DFT results

formula & space group & system & functional & remark & result & measured \\
\hline
CrTi$_3$N$_4$ & Pmmm & neutral Cr-site vacancy, 32-atom simulation cell & PBEsol & - & near-Fermi-level density of states (DOS, window half-width ≈ 0.4 eV) 0.405 states/eV per atom; spin polarisation in the vicinity of the Fermi level -6.39 %; highest spin moment of any atom 1.705 μ_B & - \\
Mg2Pt5Sb & Pbam & As substituting for Sb, 1 in 4 & PBEsol & - & near-Fermi-level density of states (DOS, window half-width ≈ 0.4 eV) 0.360 states/eV per atom & - \\
Al$_5$W & P6$_3$22 & Si at the W position, 1 in every 8 substituted & r2SCAN+SOC & - & near-Fermi-level density of states (DOS, window half-width ≈ 0.4 eV) 0.292 states/eV per atom & - \\
PdCrMo$_2$N & P4/mmm & - & LDA & - & near-Fermi-level density of states (DOS, window half-width ≈ 0.4 eV) 1.025 states/eV per atom; spin polarisation in the vicinity of the Fermi level 4.34 %; highest spin moment of any atom 1.376 μ_B & - \\
Ni$_3$Co$_2$Mo$_2$Si$_8$ & R3m & - & r2SCAN+SOC & - & near-Fermi-level density of states (DOS, window half-width ≈ 0.4 eV) 0.434 states/eV per atom & - \\
Au6Cu5 & Immm & Zn substituting for Au (next to 5 Au and 6 Cu), 1 in 18 & r2SCAN+SOC & - & near-Fermi-level density of states (DOS, window half-width ≈ 0.4 eV) 0.286 states/eV per atom & - \\
ordered Zr$_{0.5}$Ti$_{0.5}$Se$_2$ & C2/m & - & r²SCAN & doubtful: the average over energy may be far from the value at the Fermi level itself, and can even change the other way & near-Fermi-level density of states (DOS, window half-width ≈ 0.4 eV) 0.177 states/eV per atom & - \\
Ca$_5$Ge$_3$O & Fmmm & In at the Ge position (site 3 of 3), 1 in every 12 substituted & TASK & - & near-Fermi-level density of states (DOS, window half-width ≈ 0.4 eV) 0.458 states/eV per atom & - \\
NiPdZr$_2$Ge$_4$ & Pm & - & HSEsol & - & near-Fermi-level density of states (DOS, window half-width ≈ 0.4 eV) 0.254 states/eV per atom & - \\
AlAu$_3$Pd$_4$ & I4/mmm & neutral Au-on-Al antisite, 32-atom simulation cell & r2SCAN+SOC & - & near-Fermi-level density of states (DOS, window half-width ≈ 0.4 eV) 0.461 states/eV per atom & - \\
Co$_2$B & I4/mcm & - & HSE06 & - & near-Fermi-level density of states (DOS, window half-width ≈ 0.4 eV) 0.239 states/eV per atom; spin polarisation in the vicinity of the Fermi level -22.88 %; highest spin moment of any atom 1.673 μ_B & ordered moment 0.76 μB (tetragonal I4/mcm, for Co, magnetization) \\
CoRhV$_6$ & Pm$\bar{3}$ & neutral Co-on-vanadium antisite, 32-atom simulation cell & BEEF-vdW & - & near-Fermi-level density of states (DOS, window half-width ≈ 0.4 eV) 1.128 states/eV per atom & - \\
Ni3Ti-type Pd$_3$Ti & - & Cr at the Ti position (site 1 of 2), 1 in every 12 substituted & PBEsol & - & near-Fermi-level density of states (DOS, window half-width ≈ 0.4 eV) 0.398 states/eV per atom; spin polarisation in the vicinity of the Fermi level 19.68 %; total magnetization of the cell 3.314 μ_B; highest spin moment of any atom 3.085 μ_B & - \\
GaAgAu$_5$ & P4/mmm & Al at the Ga position, 1 in every 4 substituted & HSE12 & - & near-Fermi-level density of states (DOS, window half-width ≈ 0.4 eV) 0.228 states/eV per atom & - \\
In5Sn & R32 & - & PBEsol & doubtful & near-Fermi-level density of states (DOS, window half-width ≈ 0.4 eV) 0.536 states/eV per atom & - \\
Ca2Au9Sn & C2/m & Pd substituting for Au (6-fold site), 1 in 27 & PBEsol & - & near-Fermi-level density of states (DOS, window half-width ≈ 0.4 eV) 0.367 states/eV per atom & - \\